MnN2O6 [Pa-3, No. 205], uniaxial strain ε = -1% along [111] by DFT-PBEsol => a-axis lattice constant 7.632 Å, mass density 2.674 g/cm^3, ⟨d_NN⟩ 1.361 Å, minimum first-shell coordination distance d_min of N 1.259 Å, longest N–neighbour distance in the first coordination sphere 1.260 Å, average strain perpendicular to the loading direction 0.262 %; vs lab value: unstrained MnN2O6 (phase not stated): density 2.2 g/cm³; unstrained MnN2O6 (Pa-3): a = 7.527 Å (diffraction)
GeS4Sb2 [R3m, No. 160], (0001) in-plane biaxial strain of -2.4%, no out-of-plane cell relaxation by DFT (LDA) => calculated bandgap 0.00 eV
PbO (lead monoxide), two-dimensional (2D) nanosheet, -2.4% in-plane uniaxial strain perpendicular to the shortest lattice vector by DFT-PBE => average electron effective mass 0.39 m_e
B2NP [Pmm2] by GFN1-xTB (tight binding) => average electron effective mass 0.55 m_e
CoPt2NiSi2 [R3m] by SevenNet-0 (machine-learned potential) (remark: doubtful: it relaxed to a cell whose proportions differ from the given one's by over 8%) => V/N 13.9 Å³ per atom
HfS8TiZr2 [C222, No. 21], biaxially strained by +1.5% in the (100) plane by GFN1-xTB (tight binding) (remark: doubtful) => average electron effective mass 4.71 m_e
θ-aluminium oxide [C2/m, No. 12], uniaxial strain ε = +1.5% along [010] by DFT-PBE => a-axis lattice constant 11.85 Å, b-axis lattice constant 2.985 Å, unit cell dimension c 5.674 Å, mass density 3.480 g/cm^3, ⟨d_NN⟩ 1.804 Å, minimum first-shell coordination distance d_min of Al 1.772 Å; vs lab value: Al2O3 (C2/m): a = 11.795, b = 2.91, c = 5.621 Å (powder, diffraction structure refinement, on the paper's own axes); unstrained Al2O3 (θ, C2/m): density 3600 kg/m³, or 3.6 g/cm³ (approximate value)
CoCs2Se2 [Ibam, No. 72], biaxially strained by +0.8% in the (100) plane by DFT-PBEsol (remark: not the ground state) => a-axis lattice constant 7.269 Å, b-axis lattice constant 14.24 Å, unit cell dimension c 6.511 Å, mass density 4.757 g/cm^3, ⟨d_NN⟩ 2.863 Å, minimum first-shell coordination distance d_min of Co 2.404 Å
Ga2Se2Te [R-3m, No. 166], lattice fixed to that of Sb2Se2Te by rVV10 => calculated bandgap 0.00 eV
AsGaNSb [Pmm2, No. 25] by MACE-MPA-0 (machine-learned potential) => formation energy 0.19 eV per atom
HgPb3S4 [P3m1, No. 156] by DFT-PBEsol => formation energy -0.28 eV per atom
HgMn [Pm-3m, No. 221] by LDA (VWN) => calculated bandgap 0.00 eV; vs lab value: band gap 0 eV (metallic, no gap)
C4Nb3Ta [P-6m2, No. 187] by DFT-PBE (remark: doubtful) => D(E) averaged from about 0.2 eV below to about 0.2 eV above E_F 0.432 states/eV per atom
Bi2S2Te [I41md] by PBE0@PBE => calculated E_g^dir 2.672 eV
B1 carborundum by DFT-PBE => V/N 8.3 Å³ per atom; vs lab value: SiC (R3m): volume 10.35 Å³/atom (diffraction)
Hf3Se8Zr [C2/m, No. 12], biaxially strained by -1.6% in the (100) plane by PBE+D3(BJ) => E_strain 5.712 meV/atom, mean in-plane normal stress in the tension-positive convention -2.311 GPa
PCl3 (phosphorus(III) chloride) [P6_3, No. 173] by DFT (LDA) (remark: without LO-TO splitting) => top zone-centre optical mode 475 cm⁻¹
YLuO3 [P3m1] by DFT-PBEsol => Voigt–Reuss–Hill shear modulus 50.09 GPa, isotropic Young's modulus in the Voigt–Reuss–Hill (VRH) scheme 136.0 GPa, elastic constant C11 272.3 GPa, elastic constant C12 159.7 GPa, elastic constant C13 106.1 GPa
CoCuRu2 [Pmmm, No. 47], biaxially strained by -3% in the (001) plane by MACE-MPA-0 (machine-learned potential) => V/N 12.3 Å³ per atom
Bi2CaMg2 [P-3m1, No. 164], uniaxial strain ε = +1% along [1-100] by r2SCAN0 => calculated E_g^dir 2.026 eV
PbVB3O7 [Cmme] by PBE+U => a-axis lattice constant 8.217 Å, b-axis lattice constant 12.08 Å, unit cell dimension c 4.679 Å
Na2ClF [P4/mmm] by DFT-PBE => mass density 2.226 g/cm^3, ⟨d_NN⟩ 2.642 Å, a-axis lattice constant 3.765 Å, unit cell dimension c 5.284 Å, mean bond length between the Na site and its 6 nearest neighbours 2.656 Å
KLiSe [P4/nmm, No. 129], uniaxial strain ε = +0.8% along [100] by PBE+D4 => E_strain 0.214 meV/atom, longitudinal stress in uniaxial tension (+) or compression (−) 0.354 GPa
Cd2SSe [R-3m, No. 166] by MACE-MPA-0 (machine-learned potential) => V/N 22.3 Å³ per atom
AsGa2Sb [P3m1, No. 156] by PET-OMat-S+D3(BJ) (machine-learned potential) => elastic constant C44 28.68 GPa, Hill-averaged Poisson ratio 0.265, Vickers hardness H_V from an empirical formula 4.731 GPa, polycrystalline longitudinal sound velocity 4.263 km s⁻¹, speed of sound (shear waves, polycrystal) 2.410 km s⁻¹, Debye temperature (elastic) 269.8 K
alpha-trisilicon tetranitride [P31c, No. 159], biaxially strained by -0.75% in the (0001) plane by GFN1-xTB (tight binding) => average electron effective mass 0.92 m_e; vs lab value: Si3N4 (amorphous): electron mass 0.5 m_e (film, approximate value)
AlBa2O6Sb [P4/mmm, No. 123] by DFT-r2SCAN => formation energy -2.65 eV per atom
wurtzite GaP [P63mc], +2.4% uniaxial strain along [11-20] by DFT-r2SCAN => E_strain 5.273 meV/atom, longitudinal stress in uniaxial tension (+) or compression (−) 3.426 GPa
Sb2SiZn [R3m, No. 160] by DFT-PBE => Debye temperature (elastic) 209.6 K
Si9Sn [R3m, No. 160] by WC => V/N 21.6 Å³ per atom
GeSiTi2 [Pmmm, No. 47], at a pressure of 20 GPa by DFT-PBEsol => V/N 13.2 Å³ per atom
AgAlTe2 [Amm2], at 0.5 GPa by PBE+D3(BJ) => a-axis lattice constant 3.899 Å, b-axis lattice constant 3.883 Å, unit cell dimension c 13.57 Å, mass density 6.304 g/cm^3, ⟨d_NN⟩ 2.764 Å, minimum first-shell coordination distance d_min of Ag 2.815 Å